Computed values

As measured, Cu2 O2 Pb1 (C2/c) has a volume of 15.08 Å³/atom (diffraction). DFT (r2SCAN) predicts that Cu2 O2 Pb1 (space group C2/c) has a V/N of 15.0 Å3/atom. PET-OMAD-S (machine-learned potential) predicts that As4 Be1 Sn2 Zn1 (space group I-42m) has a ΔEf of -0.15 eV/atom. DFT (PBEsol) gives AgAl4 (space group P-6m2) an electronic DOS in a window of about ±0.2 eV centered on the Fermi energy of 0.401 states/eV per atom. hybrid DFT (HSE06) predicts that Ta1 Ti2 Zr1 (space group Fm-3m) (remark: doubtful: it includes the strain energy of another functional's geometry) has a ΔEf of 0.22 eV/atom. GFN1-xTB (tight binding) predicts that Mg1 Pb3 Se4 (space group R-3m) has an elastic modulus C44 of 50.21 GPa, a Poisson's ratio νH in the Hill approximation of 0.330, a polycrystalline longitudinal sound velocity of 3.877 km s⁻¹, a polycrystalline transverse sound velocity of 1.955 km s⁻¹ and a Debye temperature from elastic constants of 224.8 K. SevenNet-l3i5 (machine-learned potential) gives In3 Ni3 Rh3 Sc1 Y2 (space group Imm2) a Debye temperature from elastic constants of 234.7 K. DFT (r2SCAN) predicts that Zn2Sn2As3Sb (space group C2) (-2.4% biaxial strain in the (001) plane, other dimensions held) has a mean nearest-neighbour (NN) spacing of 2.485 Å, a shortest center-to-vertex distance in the Zn coordination polyhedron of 2.426 Å and a first-shell Zn bond distance (max.) of 2.576 Å. DFT (LDA) gives Al4 Bi1 N1 P2 (space group P-4m2) (remark: doubtful: it includes the strain energy of another functional's geometry) a ΔEf of -0.41 eV/atom. DFT (r2SCAN) predicts that Li2AlCoO4 (space group P2/m) has a ΔEf of -2.37 eV/atom. optB88-vdW gives Ag2 Au1 Rb1 S2 (space group C2/m) (-0.8% equibiaxial strain in (010)) (remark: doubtful: it relaxed to a cell whose proportions differ from the given one's by over 8%) a V/N of 27.3 Å3/atom. HSE06+D3(BJ) predicts that ordered SnS1.5Te0.5 (space group C2/m) has an electronic DOS in a window of about ±0.4 eV centered on the Fermi energy of 0.054 states/eV per atom. DFT (LDA) predicts that Rb1 Sc1 Te2 (space group R-3m) (under uniaxial strain of +1% in the [1-100] direction) has a total energy per atom referenced to zero strain of 0.430 meV atom⁻¹ and a σ (uniaxial, tension positive) of 0.469 GPa. vdW-DF2 predicts that As4 B4 In1 N1 (space group R3m) has a V/N of 15.4 Å3/atom. PET-MAD-S 1.6+D3(BJ) (machine-learned potential) predicts that Cd1 Hg2 S5 Se1 Zn3 (space group Cm) (+3.6% equibiaxial strain in (001)) has a V/N of 23.6 Å3/atom. HSE06+D3(BJ) gives S8 V3 W1 (space group P-6m2) (constrained to the WMo3S8 lattice) a magnetization M of 0.25 μB per atom. DFT (PBEsol) predicts that ordered CdPbSe0.5Te1.5 (space group P3m1) (constrained to the Cd2Hg2SeTe3 lattice) has a calculated Eg (direct) of 1.230 eV.